Simulation summary

Calculations on orthorhombic MoGeSi (F222, orthorhombic) with TM yield a density of states within about 0.2 eV of the Fermi level of 0.298 states/eV per atom.
With HSE06, we obtain for orthorhombic VSi₂ (Fddd, orthorhombic) (under biaxial strain of -1% in the (100) plane) (remark: without LO-TO splitting) a highest zone-center phonon of 522 cm-1.
Calculations on Hf3ZrMo2N6 (P-6m2) with PBEsol yield a formation energy of -1.3 eV/atom.
With PBEsol, we obtain for orthorhombic Cu₂In₄SbAsTe₄ (C222, orthorhombic) a shear modulus (Hill average) of 21.26 GPa, a Young's modulus (Hill average) of 55.84 GPa, a Poisson's ratio (Hill average) of 0.314, a longitudinal speed of sound in a polycrystal of 3.633 km/s, a transverse speed of sound in a polycrystal of 1.893 km/s and an elastic Debye temperature of 202.6 K.
With HSE06, we obtain for rhombohedral CaLi₄P₂ (R3̄m, rhombohedral) a volume of 16 Å³/atom.
Calculations on rhombohedral ZnSiO₃ (R3c, rhombohedral) with HSE06 yield a volume of 8 Å³/atom. As measured, ZnSiO3 (C2/c) has a volume of 11.05 Å³/atom (diffraction).
Calculations on orthorhombic Zn₂ZrO₄ (Pbam, orthorhombic) with M06 yield a theoretical band gap of 5.1 eV.
With PET-MAD-S 1.6 (machine-learned potential), we obtain for MoNb2W3 (P4/mmm) a lowest optical phonon at the zone centre (negative if imaginary) of 77.94 cm⁻¹.
Calculations on orthorhombic BaPb₂F₆ (Immm, orthorhombic) with SevenNet-0 (machine-learned potential) (remark: without LO-TO splitting) yield a highest zone-center phonon of 291 cm-1.
With PET-OMAD-S+D3(BJ) (machine-learned potential), we obtain for monoclinic SnCl₃ (C2/m, monoclinic) (at a pressure of 4 GPa) (remark: doubtful: the cells may differ in a second way, such as a distortion that only some of them made, so their differences needn't come from the stated change; without LO-TO splitting) a highest zone-center phonon of 380 cm-1.
Calculations on tetragonal NiGaGe (P4/nmm, tetragonal) with r2SCAN yield a density of states within about 0.4 eV of the Fermi level of 0.347 states/eV per atom and a highest zone-centre vibration of the computed cell of 271.9 cm⁻¹.
Calculations on TiHf4AlC2 (P-6m2) with MACE-MPA-0 (machine-learned potential) yield a volume of 17 Å³/atom.
Calculations on tetragonal RuSi₂ (P4/mmm, tetragonal) with HSE06 yield a theoretical band gap of 0.0 eV.
With r2SCAN-L, we obtain for cubic Mo₆SnPt (Pm3̄, cubic) an energy of mixing from Mo3Sn and Mo3Pt in the Pm-3n structure of -7.655 meV/atom.
With PBEsol, we obtain for trigonal SiGe (P3̄m1, trigonal) a transverse speed of sound in a polycrystal of 3.674 km/s and an elastic Debye temperature of 437.3 K.
With r2SCAN+D3(BJ)-ATM, we obtain for K3Sc3Se2STe3 (Cm) (remark: doubtful) an electron effective mass of 0.70 m_e.
With HSE06, we obtain for orthorhombic Si₆C₃Sn₂Ge (Fmm2, orthorhombic) a volume of 18 Å³/atom.
With r2SCAN, we obtain for orthorhombic MgZn₃O₄ (Cmmm, orthorhombic) (-2.4% uniaxial deformation along [100]) a mean lattice thermal conductivity at 300 K of 10.29 W/(m K) and a mean lattice thermal conductivity at 300 K with a single isotope of each element of 10.43 W/(m K).
Calculations on tetragonal NiSn₂ (I4/mcm, tetragonal) with PBEsol (remark: without LO-TO splitting) yield a highest zone-center phonon of 186 cm-1.
Calculations on FeMn3Al2 (P4/mmm) with r2SCAN yield a density of states within about 0.4 eV of the Fermi level of 0.580 states/eV per atom, a highest zone-centre vibration of the computed cell of 348.5 cm⁻¹ and a largest spin moment on one atom of 3.312 μB.
With BLYP, we obtain for monoclinic RhPt₂Zn (C2/m, monoclinic) a volume of 16 Å³/atom.
Calculations on orthorhombic Al₄P₂AsSb (Amm2, orthorhombic) with PBEsol on HSE06 bands with spin–orbit coupling yield an electron mobility at 300 K (mean over directions) of 697.6 cm²/(V s), an electron mobility at 300 K (in the strained plane, on average) of 563.0 cm²/(V s), an electron mobility at 300 K (normal to the strained plane) of 966.8 cm²/(V s), a hole mobility at 300 K (mean over directions) of 330.8 cm²/(V s), a hole mobility at 300 K (in the strained plane, on average) of 399.5 cm²/(V s) and a hole mobility at 300 K (normal to the strained plane) of 193.3 cm²/(V s).
Calculations on trigonal ScTlSnBr₆ (P312, trigonal) (-1.5% uniaxial deformation along [11̄00]) with r2SCAN+rVV10 yield a volume of 35 Å³/atom.
With r2SCAN+SOC, we obtain for RbCdSbCl6 (P312) a formation energy of -1.4 eV/atom.